Calculated properties

Within DFT-r2SCAN, barium magnesium fluoride [Cmcm] is found to have a conduction-band density-of-states effective mass of 0.51 mₑ, a conduction band effective density of states Nc at 300 K of 9.3e+18 cm^-3, an energy separation between the two lowest conduction bands of 0.99 eV, a mh* of 8.1 mₑ, a mh* (DOS) of 18 mₑ and an effective density of states in the valence band at 300 K of 1.9e+21 cm^-3. Within r2SCAN+U, Mn₂NiLi₂O₆ [Cmce] is found to have an asymptotic Curie temperature of -22 K. 99Ru Mössbauer spectroscopy of RuMg₂La₄Sr₂O₁₂ [P4/nmm] was studied in DFT-r2SCAN, where its Ru isomer shift relative to Ru metal equals -0.28 mm/s. Within DFT-r2SCAN, GaPdBa [C2/m] is found to have a reflectivity (450 nm) of 43 %, a reflectivity (550 nm) of 58 %, a reflectivity (633 nm) of 65 % and a reflectivity (650 nm) of 65 %. Within r2SCAN+U+rVV10, MnAg₄Cl₆F [F4̄3m] is found to have a magnetic moment at the Ag site of -0.07 Bohr magnetons, a magnetic moment at the Mn site of 4.22 Bohr magnetons and a magnetic moment at the Cl site of -0.04 Bohr magnetons. Within DFT-r2SCAN, Zr₁₃Hf₂ [P1̄] is found to have a 5d-projected electron count per Hf site in the occupied bands of 3.1, an occupied Hf 5d band centre relative to EF of -1.45 eV, a 4d-projected electron count per Zr site in the occupied bands of 3.1 and an occupied Zr 4d band centre relative to EF of -1.50 eV. Within DFT-r2SCAN, ThRhGa [P-62m] is found to have an electronic density of states at the Fermi level N(EF) of 0.59 per eV per atom. Au₂PtRhBa₆ [R3] was studied in DFT-r2SCAN, where its ρλ product along the least favorable axis equals 41.7 ×10⁻¹⁶ Ω m². GaAu₃Ca₂Ge₄ [P4̄m2] was studied in DFT-r2SCAN, where its interband contribution to ε2 at 3 eV equals 14 and its interband contribution to ε2 at 5 eV equals 6.4. Within r2SCAN+rVV10, AuLaBaSe₃ [P2₁/m] is found to have a magnitude of the La quadrupole coupling constant of 13.8 MHz and a highest nuclear quadrupole resonance frequency of lanthanum of 2.71 MHz. Within r2SCAN+rVV10, CdBiCsBr₆ [P312] is found to have an energy above the convex hull of 46 meV atom⁻¹, an E_coh per atom of 2.67 eV/atom, a ρ_calc of 4.28 g/cm³ and a ΔEf with SOC of -1.120 eV/atom. Within DFT-r2SCAN, Ti₃CaO₇ [Pnma] is found to have an E(VB) − E(VB−1) of 0.00 eV. Within DFT-r2SCAN, Zr3C2As [P63/mmc] is found to have a G of 124 GPa, a modulus of elasticity in tension of 304 GPa, a Poisson's coefficient ν of 0.23, a ρ_calc of 6.74 g/cm³, a bulk modulus (K) of 187 GPa and an A^U of 0.14. Within DFT-r2SCAN, VTa₂C₂ [R3̄m] is found to have a spectral position of the reflectivity minimum of 620 nm and a reflectance at the dip minimum of 49 %. Within r2SCAN+rVV10 shifted to the HSE06 gap, RbBr₆Cl [P1] is found to have a calculated excess of the optical onset over the energy gap of 0.04 eV, a lowest photon energy with direct absorption coefficient α_dir ≥ 10 μm⁻¹ of 3.19 eV, an absorption coefficient at 589 nm from direct transitions of 0.00 per μm and an ideal solar cell efficiency for a 0.5 μm thick absorber with direct absorption only of 3.9 %. Within DFT-r2SCAN, RhCeC₂ [P4₃] is found to have a L* (CIELAB colour) of 74, a CIELAB a* of 0.00, a CIELAB b* of 1 and a CIELAB chroma C* of 1. Ba2MnPoO6 [Fm-3m] was studied in DFT-HSE06, where its largest unsigned sphere-projected magnetic moment among manganese sites equals 2.82 Bohr magnetons. Ta2VF12 [P-1] was studied in r2SCAN+U+rVV10, where its conduction-band effective mass at 13° from the c axis equals 9.1 mₑ, its conduction-band effective mass at 14° from the a axis equals 30 mₑ and its electron effective mass at 6° from the normal to the ac plane equals 32 mₑ. Within DFT-r2SCAN, ScCo4Sn [F-43m] is found to have a magnetic moment at the Sc site of -0.30 Bohr magnetons, a magnetic moment at the Co site of 1.93 Bohr magnetons and a magnetic moment at the Sn site of 0.08 Bohr magnetons. Within DFT-r2SCAN, PtIrCoTa [Pmmm] is found to have a V/N of 14 A^3/atom. Within DFT-HSE06, TaCuAg₂Te₄ [P4̄2m] is found to have a calculated bandgap of 1.8 eV. Ce₃CaK₄S₈ [R3̄m] was studied in r2SCAN+rVV10, where its net magnetic moment μ equals 0.1 μ_B/atom. In₂ZnPdRh₂Zr₃ [Amm2] was studied in DFT-r2SCAN, where its V/N equals 18 A^3/atom. Within DFT-r2SCAN, SnRhNiHf [F4̄3m] is found to have a bulk modulus of 180 GPa. BiMgZnO4 [Imma] was studied in DFT-r2SCAN, where its calculated bandgap equals 0.1 eV. Within r2SCAN+U shifted to the HSE06 gap, Fe₄NiZnO₈ [R3m] is found to have a long-wavelength refractive index of 2.18, a high-frequency dielectric constant ε∞ of 4.77, a refractive index at 589 nm of 2.29, a birefringence in the long-wavelength limit of 0.050, a Δn(589 nm) of 0.065 and an Abbe's number of 14. Within GW (G0W0 from r2SCAN), NaPTeO₅ [P1̄] is found to have a calculated bandgap of 6.2 eV. In experiments on NaPTeO5 (P-1), the band gap is 3.83 eV (powder, 298 K, UV-vis-NIR diffuse reflectance). UHo₃Cs₃S₈ [R3̄m] was studied in r2SCAN+rVV10 shifted to the HSE06 gap, where its long-wavelength refractive index equals 2.06, its high-frequency dielectric constant ε∞ equals 4.26, its refractive index at 589 nm equals 2.14, its birefringence in the long-wavelength limit equals 0.103, its Δn(589 nm) equals 0.135 and its lowest photon energy with direct absorption coefficient α_dir ≥ 1 μm⁻¹ equals 2.63 eV. Nb₂CAs MAX phase [P6₃/mmc] was studied in DFT-r2SCAN, where its elastic modulus c11 equals 350 GPa, its elastic modulus c12 equals 120 GPa, its elastic modulus c13 equals 160 GPa, its elastic modulus c33 equals 374 GPa and its elastic modulus c44 equals 171 GPa. CaScAlSiO6 [C2] was studied in DFT-r2SCAN, where its hole effective mass at 18° from the a axis equals 9.3 mₑ, its b-axis hole mass mh,b equals 13 mₑ and its hole effective mass at 18 degrees from the direction perpendicular to the ab plane equals 19 mₑ. Ag₁₀Pd₂Ca [Fmmm] was studied in DFT-r2SCAN, where its calcium 3d density of states at the Fermi energy per eV per calcium atom equals 0.32, its palladium 4d density of states at the Fermi energy per eV per palladium atom equals 0.27 and its silver 4d density of states at the Fermi energy per eV per silver atom equals 0.043. Within DFT-r2SCAN, Cr2Se3 [P-31c] is found to have an elastic modulus c11 of 126 GPa, an elastic modulus c12 of 34.6 GPa, an elastic modulus c13 of 37.2 GPa, an elastic modulus c33 of 94.7 GPa, an elastic modulus c44 of 44.2 GPa and an elastic modulus c15 of 2.4 GPa.